Calculated properties

Q: What does DFT-PBEsol give for Ba2Ag2Zn4GaPb (C2) (-0.8% uniaxial strain along [010])?
A: The average volume per atom is 23 Å^3/atom.

Q: What does DFT (r2SCAN) give for trigonal Ni5Rh4Ru (P3m1)?
A: The average volume per atom is 12 Å^3/atom.

Task: estimate the r2SCAN+D3(BJ) result for C6H4F8N2O6 (P-1) (-1% uniaxial strain along [100]).
Answer: average volume per atom 10 Å^3/atom
When unstrained C6H4F8N2O6 (P-1) is measured, the volume is 11.69 Å³/atom (293 K, diffraction).

Task: estimate the GFN1-xTB (tight binding) result for trigonal GaIn5P6 (P3m1) (-1% biaxial strain in the (0001) plane).
Answer: average volume per atom 25 Å^3/atom

Q: What does DFT (r2SCAN) give for monoclinic Co2Mn13 (C2/m) (at 5 GPa) (remark: doubtful)?
A: The average volume per atom is 12 Å^3/atom.

Q: What does LDA+U give for tetragonal CoCs5SO2 (P4/mmm)?
A: The average volume per atom is 32 Å^3/atom.

Q: What does DFT (r2SCAN) give for rhombohedral ZnRu4Hf3 (R-3m) (+3% biaxial strain in the (0001) plane)?
A: The average volume per atom is 17 Å^3/atom.

Task: estimate the DFT-PBEsol result for B-Ta2O5 (C2/c) (-3% uniaxial strain along [100]).
Answer: average volume per atom 12 Å^3/atom
When unstrained Ta2O5 (Pmmm) is measured, the volume is 12.73 Å³/atom (diffraction).

Task: estimate the SevenNet-0+D3(BJ) (machine-learned potential) result for rhombohedral CaS2C2O6F6 (R-3).
Answer: average volume per atom 15 Å^3/atom

Task: estimate the DFT (r2SCAN) result for CaFeSb2 (P4/nmm) (at 2 GPa).
Answer: average volume per atom 24 Å^3/atom

Task: estimate the DFT-PBEsol result for Co2AlSi (Fm-3m) (spins alternating (110) planes).
Answer: average volume per atom 11 Å^3/atom

Task: estimate the PET-MAD-S 1.6 (machine-learned potential) result for hexagonal Pb3Au2 (P63/mmc) (+1% biaxial strain in the (0001) plane).
Answer: average volume per atom 28 Å^3/atom

Q: What does hybrid DFT (HSE06) give for orthorhombic CdP2 (Pna21) (at 2 GPa)?
A: The average volume per atom is 23 Å^3/atom.
In the lab, CdP2 (Pna21) at ambient pressure shows a volume of 23.07 Å³/atom (diffraction).

Q: What does DFT (r2SCAN) give for cubic FeSi (Pm-3m) (-1.5% uniaxial strain along [001])?
A: The average volume per atom is 10 Å^3/atom.

Task: estimate the N12 result for monoclinic Co2Nb3TaSi4 (C2).
Answer: average volume per atom 14 Å^3/atom

Task: estimate the hybrid DFT (HSE06) result for orthorhombic Ga2Ti5HfO2 (Amm2).
Answer: average volume per atom 14 Å^3/atom

Q: What does MACE-MPA-0 (machine-learned potential) give for orthorhombic Co5FeMn6 (Immm)?
A: The average volume per atom is 12 Å^3/atom.

Q: What does vdW-DF3-opt2 give for HfWTi2Si4 (Pmm2) (at 9 GPa)?
A: The average volume per atom is 15 Å^3/atom.

Q: What does PET-MAD-S 1.6 (machine-learned potential) give for monoclinic Au4Pd3Hf2 (C2/m) (+1.6% uniaxial strain along [010])?
A: The average volume per atom is 17 Å^3/atom.

Q: What does PET-OMat-S (machine-learned potential) give for trigonal SnAl2SrBa2O9 (P-3m1) (+2.25% biaxial strain in the (0001) plane)?
A: The average volume per atom is 13 Å^3/atom.

Task: estimate the PET-OMAD-S (machine-learned potential) result for Mg4In4Ga (Cm).
Answer: average volume per atom 22 Å^3/atom

Task: estimate the hybrid DFT (HSE06) result for trigonal KCsTeSe (P3m1) (+1.2% uniaxial strain along [11-20]).
Answer: average volume per atom 45 Å^3/atom

Task: estimate the DFT-PBEsol result for MnCo2Al (Fm-3m) (-0.8% biaxial strain in the (110) plane).
Answer: average volume per atom 11 Å^3/atom

Q: What does rVV10 give for triclinic C6H6N4O2 (P-1) (-1% biaxial strain in the (100) plane)?
A: The average volume per atom is 9 Å^3/atom.
In the lab, unstrained C6H6N4O2 (P-1) shows a volume of 9.31 Å³/atom (153 K, diffraction).